Simulation summary

ordered Cd0.25Zn0.75O (R3m, no. 160), -1.6% biaxial strain in the (11-20) plane by HSE06 → theoretical electronic band gap 1.67 eV [lab value: Cd0.25Zn0.75O (alloy, P63mc): band gap = 2.46 eV (film, near-band-edge luminescence)]
SrClBr (R-3m, no. 166) by HSE06 → theoretical electronic band gap 5.84 eV
GeAsSe (Pnna, no. 52) by RS-DDH → theoretical electronic band gap 2.15 eV
Cu2CdPbS4 (I-42m, no. 121), on the lattice of Cu2CdGeS4 by HSE06 → theoretical electronic band gap 0.40 eV
MgHgGe2As4 (I-4, no. 82), +1.2% uniaxial strain along [001] by r²SCAN → theoretical electronic band gap 0.33 eV
TaZrC2 (Pmmn, no. 59), on the lattice of TaNbC2 by HSE06 → theoretical electronic band gap 0.00 eV
RbAu3Ge (R3m, no. 160) by HSE06 → theoretical electronic band gap 0.33 eV
HfMoS2Te2 (P3m1, no. 156) by rVV10 → theoretical electronic band gap 0.00 eV